Simulation summary

Task: estimate the GGA-PBE result for Fe2Au3C in P4_332, #212.
Answer: length of lattice vector a 7.020 Å

Q: What does GGA-PBE give for ordered W0.5Mo0.5Al5 in P312, #149 (+0.5% strain applied along the [1-100] axis)?
A: The length of lattice vector a is 4.929 Å, the lattice parameter c is 8.878 Å, the ρ is 4.902 g/cc, the mean nearest-neighbor separation is 2.754 Å, the minimum first-shell distance around Mo is 2.749 Å and the distance from Mo to its farthest first-shell neighbor is 2.852 Å.

Task: estimate the r2SCAN meta-GGA result for CoWP in Pnma.
Answer: length of lattice vector a 5.756 Å, lattice parameter b 3.730 Å, lattice parameter c 6.685 Å, ρ 12.67 g/cc, mean nearest-neighbor separation 2.231 Å and minimum first-shell distance around Co 2.167 Å

Task: estimate the GGA-PBE result for CoAuAs2S2 in P2_1, #4.
Answer: length of lattice vector a 5.877 Å, lattice parameter b 5.914 Å, lattice parameter c 5.964 Å, ρ 7.528 g/cc, mean nearest-neighbor separation 2.366 Å and lattice angle β of the conventional cell 90.09 °

Task: estimate the DFT-LDA result for Mn2As in P4/nmm, #129.
Answer: length of lattice vector a 3.501 Å, lattice parameter c 5.958 Å, ρ 8.405 g/cc and mean nearest-neighbor separation 2.336 Å

Task: estimate the GGA-PBEsol result for BaSrV2O6 in P-6m2 (spins alternating (0001) planes) (remark: doubtful: the cell may not be fully relaxed).
Answer: length of lattice vector a 5.664 Å, lattice parameter c 4.624 Å, ρ 5.466 g/cc and mean nearest-neighbor separation 2.107 Å

Task: estimate the GGA-PBEsol result for FeB-type TiSi (+2.4% strain applied along the [001] axis).
Answer: length of lattice vector a 6.418 Å, lattice parameter b 3.606 Å, lattice parameter c 5.084 Å, ρ 4.288 g/cc, mean nearest-neighbor separation 2.477 Å and minimum first-shell distance around Ti 2.556 Å
As measured, TiSi (Pnma) has a = 6.55, b = 3.64, c = 4.99 Å (published cell of synthetic TiSi, on the paper's own axes). As measured, unstrained TiSi (FeB type, Pnma) has a density of 4.34 g/cm³.

Q: What does r2SCAN meta-GGA give for AuAg9In2 in Cmmm, #65 (-0.8% strain applied along the [100] axis)?
A: The length of lattice vector a is 5.782 Å, the lattice parameter b is 17.71 Å, the lattice parameter c is 4.217 Å, the ρ is 10.75 g/cc, the mean nearest-neighbor separation is 2.882 Å and the minimum first-shell distance around In is 2.891 Å.

Task: estimate the PBE+D3(BJ) result for BiVC2 in P3m1.
Answer: length of lattice vector a 3.453 Å, lattice parameter c 18.10 Å, ρ 7.566 g/cc and mean nearest-neighbor separation 2.092 Å

Q: What does GGA-PBEsol give for Mo3Ru3Al5 in Cm, #8?
A: The length of lattice vector a is 8.799 Å, the lattice parameter b is 3.864 Å, the lattice parameter c is 9.750 Å, the ρ is 7.557 g/cc, the mean nearest-neighbor separation is 2.590 Å and the lattice angle β of the conventional cell is 105.8 °.

Q: What does r2SCAN meta-GGA give for SnPb2Si3Ge6 in P31m?
A: The length of lattice vector a is 7.191 Å, the lattice parameter c is 6.906 Å, the ρ is 5.655 g/cc, the mean nearest-neighbor separation is 2.516 Å, the minimum first-shell distance around Pb is 2.647 Å and the distance from Pb to its farthest first-shell neighbor is 2.678 Å.

Task: estimate the PBE+U result for NiV2O3F6 in Cc.
Answer: length of lattice vector a 9.235 Å, lattice parameter b 5.317 Å, lattice parameter c 13.32 Å and lattice angle β of the conventional cell 90.60 °

Q: What does GGA-PBE give for ordered Mg0.5Zn0.5In2O4 in F-43m, #216 (at 6 GPa)?
A: The length of lattice vector a is 8.914 Å, the ρ is 6.349 g/cc, the mean nearest-neighbor separation is 2.060 Å, the minimum first-shell distance around Zn is 2.015 Å, the distance from Zn to its farthest first-shell neighbor is 2.015 Å and the ΔV/V is -3.995 %.

Q: What does DFT-LDA give for TiNbAlC in P-3m1, #164 (+1.2% strain applied along the [1-100] axis)?
A: The length of lattice vector a is 3.072 Å, the lattice parameter c is 13.61 Å, the ρ is 5.408 g/cc, the mean nearest-neighbor separation is 2.297 Å, the minimum first-shell distance around Nb is 2.149 Å and the distance from Nb to its farthest first-shell neighbor is 2.159 Å.

Task: estimate the GGA-PBEsol result for ordered Ge0.375Si0.625 in P3m1, #156 (-0.5% (0001) biaxial strain).
Answer: length of lattice vector a 3.874 Å, lattice parameter c 12.87 Å, ρ 3.558 g/cc, mean nearest-neighbor separation 2.372 Å, minimum first-shell distance around Ge 2.384 Å and distance from Ge to its farthest first-shell neighbor 2.463 Å

Q: What does GGA-PBEsol give for LuRe6Sn6 in P6/mmm, #191 (-2.4% (0001) biaxial strain)?
A: The length of lattice vector a is 5.333 Å, the lattice parameter c is 9.453 Å, the ρ is 14.30 g/cc, the mean nearest-neighbor separation is 2.770 Å, the minimum first-shell distance around Lu is 3.079 Å and the distance from Lu to its farthest first-shell neighbor is 3.535 Å.

Q: What does GGA-PBE give for SnSi5C6 in P3m1, #156 (-1.5% (0001) biaxial strain)?
A: The length of lattice vector a is 3.130 Å, the lattice parameter c is 15.72 Å, the ρ is 4.123 g/cc, the mean nearest-neighbor separation is 1.901 Å, the minimum first-shell distance around C is 1.844 Å and the distance from C to its farthest first-shell neighbor is 2.048 Å.

Q: What does r2SCAN meta-GGA give for Cu3PSe4 in Pmn2_1, #31 (-0.5% (100) biaxial strain)?
A: The length of lattice vector a is 7.709 Å, the lattice parameter b is 6.634 Å, the lattice parameter c is 6.343 Å, the ρ is 5.503 g/cc, the mean nearest-neighbor separation is 2.310 Å and the minimum first-shell distance around Se is 2.255 Å.
Experimentally, Cu3PSe4 (Pmn21) has a = 7.697, b = 6.661, c = 6.381 Å (diffraction, on the paper's own axes).

Q: What does GGA-PBE give for Ni3Fe in Pmmn, #59 (+2% (001) biaxial strain)?
A: The length of lattice vector a is 4.139 Å, the lattice parameter b is 5.126 Å, the lattice parameter c is 4.282 Å, the ρ is 8.476 g/cc, the mean nearest-neighbor separation is 2.488 Å and the minimum first-shell distance around Ni is 2.488 Å.

Task: estimate the GGA-PBE result for Y11Fe4In9 in Cmmm, #65.
Answer: length of lattice vector a 14.39 Å, lattice parameter b 21.55 Å and lattice parameter c 3.732 Å

Task: estimate the GGA-PBE result for LaY5O9 in Cm, #8 (-0.8% (001) biaxial strain).
Answer: length of lattice vector a 14.02 Å, lattice parameter b 3.524 Å, lattice parameter c 8.783 Å, ρ 5.639 g/cc, mean nearest-neighbor separation 2.263 Å and minimum first-shell distance around La 2.311 Å

Q: What does GGA-PBEsol give for TaV3O8 in Amm2, #38 (+1% strain applied along the [010] axis)?
A: The length of lattice vector a is 5.904 Å, the lattice parameter b is 5.778 Å, the lattice parameter c is 8.443 Å, the ρ is 5.324 g/cc, the mean nearest-neighbor separation is 1.820 Å and the minimum first-shell distance around V is 1.679 Å.

Q: What does GGA-PBEsol give for TiPdSi4 in F222 (at 20 GPa)?
A: The length of lattice vector a is 4.552 Å, the lattice parameter b is 7.656 Å, the lattice parameter c is 8.630 Å, the ρ is 5.889 g/cc and the mean nearest-neighbor separation is 2.503 Å.

Task: estimate the GGA-PBEsol result for FeF3 in Pm-3m, #221.
Answer: length of lattice vector a 3.861 Å, ρ 3.255 g/cc, mean nearest-neighbor separation 1.931 Å, minimum first-shell distance around Fe 1.931 Å and distance from Fe to its farthest first-shell neighbor 1.931 Å
In the lab, FeF3 (R-3c) shows a density of 3.52 g/cm³ (293 K).

Q: What does DFT-LDA give for LiAg2 in P2/m, #10 (+1% strain applied along the [010] axis)?
A: The length of lattice vector a is 4.651 Å, the lattice parameter b is 2.886 Å, the lattice parameter c is 6.809 Å, the ρ is 8.217 g/cc, the mean nearest-neighbor separation is 2.658 Å and the minimum first-shell distance around Li is 2.631 Å.

Task: estimate the PBE+U result for KCr4Mn3O12 in Im-3, #204.
Answer: length of lattice vector a 7.474 Å

Task: estimate the rev-vdW-DF2 result for ordered Cd0.5Zn0.5SnO2 in P4mm, #99.
Answer: length of lattice vector a 4.007 Å, lattice parameter c 8.513 Å, ρ 5.822 g/cc and mean nearest-neighbor separation 2.174 Å

Task: estimate the GGA-PBEsol result for Fe3Pt4Ni5 in Pmmm, #47 (-1.2% strain applied along the [001] axis).
Answer: length of lattice vector a 3.646 Å, lattice parameter b 3.711 Å, lattice parameter c 10.92 Å, ρ 13.96 g/cc, mean nearest-neighbor separation 2.548 Å and minimum first-shell distance around Pt 2.535 Å

Q: What does PBE+U give for Cs2Na3CoO4 in Ibam, #72?
A: The length of lattice vector a is 5.668 Å, the lattice parameter b is 11.19 Å and the lattice parameter c is 12.25 Å.

Q: What does GGA-PBEsol give for ordered Ge0.3Si0.7 in R3m, #160 (+1% (0001) biaxial strain)?
A: The length of lattice vector a is 3.928 Å, the lattice parameter c is 47.41 Å, the ρ is 3.260 g/cc, the mean nearest-neighbor separation is 2.374 Å, the minimum first-shell distance around Ge is 2.399 Å and the distance from Ge to its farthest first-shell neighbor is 2.451 Å.

Q: What does GGA-PBEsol give for Ag3Cu3Sn2 in Pm, #6 (+0.75% (001) biaxial strain)?
A: The length of lattice vector a is 4.876 Å, the lattice parameter b is 4.472 Å, the lattice parameter c is 5.925 Å, the ρ is 9.662 g/cc, the mean nearest-neighbor separation is 2.687 Å and the minimum first-shell distance around Sn is 2.687 Å.

Task: estimate the r2SCAN meta-GGA result for In5PAs4 in I-4m2 (-1.5% uniaxial strain along [110]).
Answer: length of lattice vector a 4.274 Å, lattice parameter c 30.45 Å, ρ 5.403 g/cc, mean nearest-neighbor separation 2.618 Å, minimum first-shell distance around As 2.635 Å and distance from As to its farthest first-shell neighbor 2.636 Å